Calculated properties

formula & space group & case & method & remark & result & experiment \\
\hline
GaAlN$_2$ & Cm, monoclinic & -3.6% (100) biaxial strain & GGA-PBE & - & cell parameter a 11.72 Å; cell parameter along the b axis 3.060 Å; c-axis lattice parameter 5.293 Å; mass density 4.891 g cm⁻³; ⟨d$_{NN}$⟩ 1.878 Å; shortest N nearest-neighbour distance 1.857 Å & - \\
Cu$_3$In$_2$AlO$_6$ & C2/m, monoclinic & - & GGA-PBEsol & - & cell parameter a 11.58 Å; cell parameter along the b axis 3.137 Å; c-axis lattice parameter 9.399 Å; mass density 6.048 g cm⁻³; ⟨d$_{NN}$⟩ 1.894 Å; ∠(a, c) of the conventional cell 119.1 deg & - \\
PbSn$_4$Se$_5$ & I4/mmm, tetragonal & -1.2% (001) biaxial strain & GGA-PBEsol & - & cell parameter a 4.175 Å; c-axis lattice parameter 29.96 Å; mass density 6.847 g cm⁻³; ⟨d$_{NN}$⟩ 2.953 Å; shortest Sn nearest-neighbour distance 2.953 Å; longest Sn–X distance (X = first-shell neighbor) 3.009 Å & - \\
HfZrS$_2$Se$_2$ & - & 2D sheet & GGA-PBE & - & cell parameter a 3.716 Å; cell parameter along the b axis 6.444 Å; ⟨d$_{NN}$⟩ 2.604 Å; distance between the outermost atomic planes 3.252 Å & - \\
WTi2VSi4 & Pmm2 & -0.75% biaxial strain in the (001) plane & GGA-PBE & - & cell parameter a 3.100 Å; cell parameter along the b axis 7.830 Å; c-axis lattice parameter 4.742 Å; mass density 6.389 g cm⁻³; ⟨d$_{NN}$⟩ 2.559 Å; shortest Si nearest-neighbour distance 2.518 Å & - \\
Ga$_6$SbPTe$_4$ & C2/m, monoclinic & - & GGA-PBE & - & cell parameter a 13.67 Å; cell parameter along the b axis 4.052 Å; c-axis lattice parameter 11.48 Å; mass density 6.204 g cm⁻³; ⟨d$_{NN}$⟩ 2.773 Å; ∠(a, c) of the conventional cell 114.5 deg & - \\
SnGeSSe & Pmc2$_1$, orthorhombic & +1% (001) biaxial strain & rev-vdW-DF2 & - & cell parameter a 3.953 Å; cell parameter along the b axis 4.539 Å; c-axis lattice parameter 10.93 Å; mass density 5.120 g cm⁻³; ⟨d$_{NN}$⟩ 2.577 Å; shortest Ge nearest-neighbour distance 2.518 Å & - \\
Ga$_8$SnGeO$_{16}$ & P$\bar{1}$, triclinic & -1% (010) biaxial strain & r²SCAN & - & cell parameter a 6.055 Å; cell parameter along the b axis 6.359 Å; c-axis lattice parameter 7.964 Å; mass density 5.733 g cm⁻³; ⟨d$_{NN}$⟩ 1.865 Å; shortest Sn nearest-neighbour distance 1.981 Å & - \\
PbSiSe$_3$ & R3m, rhombohedral & - & rev-vdW-DF2 & - & cell parameter a 3.663 Å; c-axis lattice parameter 32.63 Å; mass density 6.204 g cm⁻³; ⟨d$_{NN}$⟩ 2.634 Å; shortest Se nearest-neighbour distance 2.535 Å; longest Se–X distance (X = first-shell neighbor) 2.773 Å & - \\
Ge$_2$SeS & - & 2D sheet & DFT-LDA & - & cell parameter a 5.518 Å; cell parameter along the b axis 5.527 Å; ⟨d$_{NN}$⟩ 2.427 Å; distance between the outermost atomic planes 2.660 Å & - \\
rutile magnesium fluoride & - & - & GGA-PBE & - & cell parameter a 4.697 Å; c-axis lattice parameter 3.094 Å; mass density 3.031 g cm⁻³; ⟨d$_{NN}$⟩ 2.016 Å & a = 4.623, c = 3.052 Å (rutile, tetragonal, 300 K, synchrotron powder XRD), density = 3.18 g/cm³ (Irtran 1) \\
Nb2W3C2N3 & Pm & +1% biaxial strain in the (010) plane & DFT-LDA & - & cell parameter a 5.074 Å; cell parameter along the b axis 2.807 Å; c-axis lattice parameter 7.747 Å; mass density 12.79 g cm⁻³; ⟨d$_{NN}$⟩ 2.184 Å; shortest N nearest-neighbour distance 2.165 Å & - \\
Pb2FeNbO6 & P4/mmm & -1.6% biaxial strain in the (001) plane & r²SCAN & - & cell parameter a 3.923 Å; c-axis lattice parameter 8.208 Å; mass density 8.666 g cm⁻³; ⟨d$_{NN}$⟩ 2.106 Å; shortest Fe nearest-neighbour distance 1.961 Å; longest Fe–X distance (X = first-shell neighbor) 2.112 Å & unstrained PbNb0.5Fe0.5O3 (alloy, rhombohedral perovskite, R3m): density = 8.47 g/cm³ (ceramic, 298 K, X-ray density, X-ray diffraction) \\
Co4Hf4Si7 & I4/mmm & +2% uniaxial strain along [001] & GGA-PBEsol & - & cell parameter a 12.69 Å; c-axis lattice parameter 5.088 Å; mass density 9.289 g cm⁻³; ⟨d$_{NN}$⟩ 2.451 Å; shortest Hf nearest-neighbour distance 2.671 Å; longest Hf–X distance (X = first-shell neighbor) 3.491 Å & unstrained Co4Hf4Si7 (Co4Zr4Ge7 type, I4/mmm): a = 12.73, c = 5.02 Å \\
IrPdGeSi & Pm, monoclinic & -2.4% (100) biaxial strain & DFT-LDA & - & cell parameter a 5.593 Å; cell parameter along the b axis 3.440 Å; c-axis lattice parameter 5.937 Å; mass density 11.61 g cm⁻³; ⟨d$_{NN}$⟩ 2.413 Å; shortest Pd nearest-neighbour distance 2.409 Å & - \\
TaTiCo$_6$Al$_4$ & Pmm2, orthorhombic & -1% (001) biaxial strain & GGA-PBE & - & cell parameter a 2.919 Å; cell parameter along the b axis 5.762 Å; c-axis lattice parameter 8.823 Å; mass density 7.725 g cm⁻³; ⟨d$_{NN}$⟩ 2.512 Å; shortest Ta nearest-neighbour distance 2.531 Å & - \\
Li$_2$PbSi & P6$_3$/mmc, hexagonal & P = 2 GPa & GGA-PBEsol & - & cell parameter a 4.775 Å; c-axis lattice parameter 8.315 Å; mass density 5.040 g cm⁻³; ⟨d$_{NN}$⟩ 2.733 Å & - \\
LiMn2O3 & C2/c & +1% biaxial strain in the (100) plane & GGA-PBEsol & not the ground state & cell parameter a 5.293 Å; cell parameter along the b axis 8.612 Å; c-axis lattice parameter 9.886 Å; mass density 4.883 g cm⁻³; ⟨d$_{NN}$⟩ 2.002 Å; shortest Li nearest-neighbour distance 2.109 Å & - \\
SiGe & C2/m, monoclinic & -1.5% (100) biaxial strain & GGA-PBE & - & cell parameter a 13.20 Å; cell parameter along the b axis 3.910 Å; c-axis lattice parameter 11.05 Å; mass density 3.873 g cm⁻³; ⟨d$_{NN}$⟩ 2.388 Å; shortest Si nearest-neighbour distance 2.360 Å & - \\
Cr$_2$Ni$_3$O$_8$ & Cmce, orthorhombic & - & PBE+U & - & cell parameter a 5.982 Å; cell parameter along the b axis 11.47 Å; c-axis lattice parameter 8.269 Å & - \\
MgZn$_3$O$_4$ & P3m1, trigonal & uniaxial strain ∥ [0001]: +1.5% & GGA-PBEsol & - & cell parameter a 3.236 Å; c-axis lattice parameter 10.52 Å; mass density 4.951 g cm⁻³; ⟨d$_{NN}$⟩ 1.976 Å; shortest O nearest-neighbour distance 1.964 Å; longest O–X distance (X = first-shell neighbor) 1.991 Å & - \\
quartz (silica) & P3$_2$21, trigonal & +1.2% (0001) biaxial strain & GGA-PBE & - & cell parameter a 5.090 Å; c-axis lattice parameter 5.504 Å; mass density 2.424 g cm⁻³; ⟨d$_{NN}$⟩ 1.626 Å; shortest Si nearest-neighbour distance 1.626 Å; longest Si–X distance (X = first-shell neighbor) 1.628 Å & unstrained SiO2 (alpha-quartz, P3121): a = 4.92, c = 5.403 Å (powder XRD); unstrained SiO2 (β-quartz (low-temperature form, trigonal), P3121): density = 2.65 g/cm³ (293 K) \\
TiGeO$_4$ & Pmn2$_1$, orthorhombic & - & GGA-PBEsol & - & cell parameter a 2.910 Å; cell parameter along the b axis 9.044 Å; c-axis lattice parameter 4.516 Å; mass density 5.155 g cm⁻³; ⟨d$_{NN}$⟩ 1.904 Å & - \\
MgZnSe$_2$ & P3m1, trigonal & uniaxial strain ∥ [0001]: +2.25% & GGA-PBEsol & - & cell parameter a 4.060 Å; c-axis lattice parameter 6.862 Å; mass density 4.197 g cm⁻³; ⟨d$_{NN}$⟩ 2.485 Å; shortest Zn nearest-neighbour distance 2.460 Å; longest Zn–X distance (X = first-shell neighbor) 2.484 Å & - \\
TiNbO$_4$ & I$\bar{4}$m2, tetragonal & uniaxial strain ∥ [001]: +4.5% & GGA-PBEsol & - & cell parameter a 3.852 Å; c-axis lattice parameter 10.00 Å; mass density 4.582 g cm⁻³; ⟨d$_{NN}$⟩ 1.980 Å; shortest Nb nearest-neighbour distance 1.979 Å; longest Nb–X distance (X = first-shell neighbor) 2.034 Å & - \\
TaNb4N5 & Amm2 & -0.8% biaxial strain in the (001) plane & r²SCAN & - & cell parameter a 2.856 Å; cell parameter along the b axis 2.927 Å; c-axis lattice parameter 25.68 Å; mass density 9.633 g cm⁻³; ⟨d$_{NN}$⟩ 2.215 Å; shortest N nearest-neighbour distance 2.206 Å & - \\
WMo$_2$S$_6$ & Cm, monoclinic & - & PBE+D3(BJ) & - & cell parameter a 12.14 Å; cell parameter along the b axis 3.154 Å; c-axis lattice parameter 9.439 Å; mass density 6.080 g cm⁻³; ⟨d$_{NN}$⟩ 2.400 Å; ∠(a, c) of the conventional cell 120.9 deg & - \\
novgorodovaite (CaCH$_2$O$_3$Cl) & - & -2% (001) biaxial strain & GGA-PBEsol & - & cell parameter a 9.578 Å; cell parameter along the b axis 7.112 Å; c-axis lattice parameter 6.866 Å; mass density 2.526 g cm⁻³; ⟨d$_{NN}$⟩ 1.402 Å; shortest O nearest-neighbour distance 1.002 Å & CaCH2O3Cl (C2/m): b = 7.38 Å (single crystal, 297 K, single-crystal X-ray diffraction, on the paper's own axes) \\
HfNb$_2$MoN$_4$ & P2/m, monoclinic & - & GGA-PBEsol & - & cell parameter a 5.037 Å; cell parameter along the b axis 2.925 Å; c-axis lattice parameter 5.777 Å; mass density 10.07 g cm⁻³; ⟨d$_{NN}$⟩ 2.204 Å; ∠(a, c) of the conventional cell 90.08 deg & - \\
Na$_2$PdC$_2$ & P$\bar{3}$m1, trigonal & P = 5 GPa & r²SCAN & - & cell parameter a 4.213 Å; c-axis lattice parameter 5.210 Å; mass density 3.659 g cm⁻³; ⟨d$_{NN}$⟩ 1.890 Å; shortest Na nearest-neighbour distance 2.481 Å; longest Na–X distance (X = first-shell neighbor) 2.481 Å & Na2PdC2 (P-3m1) at ambient pressure: a = 4.464 Å (powder diffraction) \\
Cd$_2$MnO$_4$ & I4$_1$/acd, tetragonal & - & PBE+U & - & cell parameter a 5.217 Å; c-axis lattice parameter 24.41 Å & - \\
Ba$_2$TiSnO$_6$ & P4/mmm, tetragonal & +0.8% (001) biaxial strain & r²SCAN & - & cell parameter a 5.790 Å; c-axis lattice parameter 4.057 Å; mass density 6.560 g cm⁻³; ⟨d$_{NN}$⟩ 2.183 Å; shortest Ba nearest-neighbour distance 2.882 Å; longest Ba–X distance (X = first-shell neighbor) 2.895 Å & - \\